DFT results

DFT (PBE) predicts that CaFeN2 [I-42d] has a formation energy from the elements of -0.4 eV/atom. r2SCAN meta-GGA predicts that Hf6NiAs2 [P-62m] has a mass density of 12.62 g/cm3, an energy relative to the most stable decomposition products of -16 meV atom⁻¹, a cohesive energy of the solid of 6.14 eV/atom and a total density of states (TDOS) at EF of 0.58 per eV per atom. r2SCAN meta-GGA gives Ti2N2IBr [Pmm2] a volume per atom of 20 Å³/atom. r2SCAN+rVV10 predicts that TlCuHgSe2 [I-4m2] has a volume per atom of 24 Å³/atom. r2SCAN meta-GGA predicts that OsP4H4 [C2/m] has a formation energy from the elements of -0.2 eV/atom. r2SCAN meta-GGA predicts that IrTa3S6 [P63/mcm] (no spin) has a computed band gap of 0.0 eV. r2SCAN+U predicts that Cr3TiV2O12 [Cm] has a computed band gap of 0.1 eV. r2SCAN+U gives LiCrTcO4 [Imm2] a maximum local magnetic moment of 2.42 Bohr magnetons, a saturation magnetisation μ_0M_s of 0.00 T and a ferromagnetic stabilization energy relative to the lowest competing magnetic order of -119 meV per magnetic atom. r2SCAN+rVV10 gives K2Pt [I4/mcm] a computed band gap of 0.0 eV. r2SCAN+rVV10 predicts that Na2Li4S3 [I4/mmm] has a volume per atom of 17 Å³/atom. r2SCAN+U predicts that NiVO(PO4) [C2/c] has a mass density of 4.20 g/cm3 and an energy relative to the most stable decomposition products of -20 meV atom⁻¹. r2SCAN meta-GGA predicts that LaRu2As2 [I4/mmm] (no spin) has a mass density of 8.55 g/cm3, a cohesive energy of the solid of 5.32 eV/atom and a total density of states (TDOS) at EF of 0.47 per eV per atom. RPBE against the same mixture predicts that CaSe·2H2O [P4mm] (compare: mixture) has a RPBE energy relative to the mixture of competing phases of 82 meV atom⁻¹. DFT (PBE) gives BeAl2O4 [P-4] a volume per atom of 9 Å³/atom. In experiments on BeAl2O4 (Pnma), the volume is 8.16 Å³/atom (diffraction). HSE06 hybrid DFT gives Cs3SbBr6 [Fm-3m] a computed minimum direct band gap of 3.57 eV. DFT (PBE) gives Ac2Co17 [R-3m] a mass density of 9.36 g/cm3, an energy relative to the most stable decomposition products of 42 meV atom⁻¹, a cohesive energy of the solid of 4.85 eV/atom and a total density of states (TDOS) at EF of 1.26 per eV per atom. DD-r2SCANH with spin-orbit coupling gives Cu4TiSe4 [P-43m] a computed band gap of 2.0 eV. In experiments on it, the smallest direct gap is 1.35 eV (cubic, Cu-disordered, powder, UV-Vis spectrophotometry). r2SCAN meta-GGA predicts that VMnNi2Sb2 [I-42d] has a maximum local magnetic moment of 3.97 Bohr magnetons, a saturation magnetisation μ_0M_s of 0.69 T, an unsigned degree of spin polarisation at EF of 98 % and a ferromagnetic stabilization energy relative to the lowest competing magnetic order of 56 meV per magnetic atom. r2SCAN meta-GGA gives Li3Al [P63/mmc] (no spin) a volume per atom of 17 Å³/atom. r2SCAN+rVV10 gives La2TeI2 [P-3m1] a formation energy from the elements of -1.7 eV/atom. r2SCAN meta-GGA gives Cs2TlGaH4 [Amm2] a mass density of 4.56 g/cm3, an energy relative to the most stable decomposition products of 63 meV atom⁻¹ and a cohesive energy of the solid of 2.16 eV/atom. DFT (PBE) gives Sc6TiIn [P-6m2] a volume per atom of 23 Å³/atom. r2SCAN+U gives Co3Fe6Ga3O16 [Pm] a formation energy from the elements of -1.7 eV/atom. r2SCAN+rVV10 predicts that NaLiBa2F6 [Fm-3m] has a formation energy from the elements of -3.8 eV/atom. DFT (PBE) gives BaSn(SO4)2 [C2] a mass density of 3.99 g/cm3, an energy relative to the most stable decomposition products of 21 meV atom⁻¹ and a cohesive energy of the solid of 4.79 eV/atom. DFT (PBE) gives LaTe3 [Pm-3m] a mass density of 7.16 g/cm3, an energy relative to the most stable decomposition products of 351 meV atom⁻¹, a cohesive energy of the solid of 3.59 eV/atom and a total density of states (TDOS) at EF of 0.76 per eV per atom. When LaTe3 (orthorhombic (pseudotetragonal), Cmcm) is measured, the density is 6.88 g/cm³. r2SCAN meta-GGA gives Sc3Mn3SiP2 [P-62m] a mass density of 4.66 g/cm3, an energy relative to the most stable decomposition products of -15 meV atom⁻¹, a cohesive energy of the solid of 4.68 eV/atom and a total density of states (TDOS) at EF of 0.44 per eV per atom. r2SCAN+U gives MnB2O4 [P21] a maximum local magnetic moment of 4.21 Bohr magnetons, a saturation magnetisation μ_0M_s of 0.00 T and a ferromagnetic stabilization energy relative to the lowest competing magnetic order of -7 meV per magnetic atom. r2SCAN meta-GGA gives LaNiBi2 [P4/nmm] a formation energy from the elements of -0.6 eV/atom. DFT (PBE) predicts that SmRu2 [R-3m] has a formation energy from the elements of -0.2 eV/atom. r2SCAN+rVV10 gives Rb4I3Br [R-3m] a mass density of 4.18 g/cm3, an energy relative to the most stable decomposition products of 11 meV atom⁻¹ and a cohesive energy of the solid of 2.91 eV/atom. HSE06 hybrid DFT gives Li2TiSiO5 [P4/nmm] a volume per atom of 10 Å³/atom.